Calculated properties

## cubic CrNi3S4 (P-43m, #215)
BEEF-vdW results
electronic density of states near the Fermi level (within about 0.2 eV): 1.124 states/eV per atom

## tetragonal Bi2O2Se (bismuth oxyselenide) (I4/mmm, #139), +1.5% axial strain in the [001] direction
PBEsol results
cell parameter a: 3.863 Å
cell length c: 12.33 Å
crystal density: 9.546 g/cc
average nearest-neighbor distance: 2.508 Å
shortest Se–neighbor distance in the first coordination shell: 3.273 Å
longest center-to-vertex distance in the Se coordination polyhedron: 3.863 Å
measured: unstrained Bi2O2Se (I4/mmm): a = 3.886, c = 12.207 Å (high-resolution X-ray diffraction)

## tetragonal LaIn2HgSi (I4mm, #107)
PET-OMat-S (machine-learned potential) results
bulk modulus: 50 GPa

## tetragonal Zr3Sc2Zn (P4/mmm, #123)
PBEsol results
electronic density of states near the Fermi level (within about 0.2 eV): 1.131 states/eV per atom

## orthorhombic FeCo3B2 (Fmm2, #42)
SCAN results
calculated band-gap energy: 0.00 eV

## orthorhombic ordered Si0.5Ge0.5 (Imm2, #44), 2 GPa
WC results
calculated band-gap energy: 0.00 eV
measured: Si0.5Ge0.5 (alloy, amorphous): optical gap = 1.43 eV (film, hydrogenated a-Si,Ge:H, about 50 at.% Ge, magnetron sputtered, Tauc plot)

## monoclinic ZnPbBiSb (Cc, #9)
PBEsol results
electronic density of states near the Fermi level (within about 0.4 eV): 0.241 states/eV per atom
G_VRH: 14.89 GPa
Hill-averaged Young's modulus: 39.53 GPa
largest normal-mode wavenumber at the simulation cell's Brillouin-zone center: 201.7 cm^-1
isotropic Poisson ratio (VRH): 0.327
longitudinal sound velocity v_l (polycrystalline): 2.796 km/s

## trigonal MgYAu2Cd2 (P-3m1, #164), +1.5% equibiaxial strain in (0001), other strain components zero
HSE06 results
electronic density of states near the Fermi level (within about 0.2 eV): 0.404 states/eV per atom
strain energy E_s: 6.402 meV per atom
mean biaxial stress (tension positive): 3.103 GPa

## hexagonal Na2AgAuSe2 (P-6m2, #187)
r2SCAN results
softest optical mode frequency at q = 0 (negative if unstable): 32.91 cm^-1

## tetragonal KP3 (I4/mcm, #140), keeping the RbP3 lattice
r2SCAN+D3(BJ)-ATM results
remark: without LO-TO splitting
highest Γ-point phonon frequency: 816 cm^-1

## orthorhombic MnCoPtNi (Pmmm, #47), +1.5% equibiaxial strain in (001), other strain components zero
r2SCAN results
total magnetic moment per atom: 1.74 μ_B/atom

## Sr2CaO3 (P-3m1)
PBEsol results
formation enthalpy: -2.89 eV/atom

## tetragonal Na2Bi2O2SSe (P4mm, #99), -0.75% axial strain in the [001] direction
OFR2 results
atomic volume: 18.7 A^3/atom

## cubic ordered V3Ge0.5Si0.5 (Pm-3, #200)
PBEsol results
formation enthalpy: -0.46 eV/atom

## monoclinic Ga3Al2N4P (Cm, #8), (010) in-plane biaxial strain of +2%
PBEsol results
softest optical mode frequency at q = 0 (negative if unstable): 103.9 cm^-1

## monoclinic GaAlO3 (P2_1/m, #11)
MACE-MPA-0 (machine-learned potential) results
remark: without LO-TO splitting
highest Γ-point phonon frequency: 784 cm^-1